Crystal & Symmetry & System & Method & net magnetization [Bohr magnetons per atom] & experiment \\
\hline
VFeCoGe (vanadium iron cobalt germanide) & F$\bar{4}$3m, no. 216 & - & PBE & 0.49 & VFeCoGe (alloy, Im-3m): saturation moment per atom = 0.4481 μB (100 K, magnetization isotherm to 3 T) \\
WVS3Te & P3m1 & - & PBEsol & 0.09 & - \\
Na$_{4}$FeO$_{3}$ (sodium iron oxide) & Cc, no. 9 & [001] axis strained uniaxially by +2% & LDA+U & 0.50 & - \\
WTaFe2 & Fm-3m & - & r2SCAN & 0.75 & - \\
CrI$_{3}$ (chromium iodide) & - & sheet & SCAN & 0.75 & - \\
FeBr3 & R-3 & - & LDA & 0.00 & - \\
intermetallic Cu$_{3}$Fe$_{2}$Ni$_{5}$ & P4/mmm, no. 123 & - & PBEsol & 0.79 & - \\
NiAs-type CrTe & - & - & r2SCAN & 1.94 & saturation moment per atom = 1.15 μB (NiAs-type hexagonal, 2 K, vibrating sample magnetometry) \\
CuSn$_{2}$ZnO$_{4}$ (copper tin zinc oxide) & Imm2, no. 44 & at 3 GPa & LDA & 0.00 & - \\
KCdFeF$_{6}$ (potassium cadmium iron fluoride) & Imma, no. 74 & - & r2SCAN & 0.00 & - \\
Cs$_{2}$MnAs$_{2}$ (cesium manganese arsenide) & Cmcm, no. 63 & - & PBE & 0.68 & - \\
Ba$_{2}$TiRuO$_{6}$ (barium titanium ruthenium oxide) & P4/mmm, no. 123 & ε$_{biax}$ = -2% in the (001) plane & PBEsol & 0.00 & - \\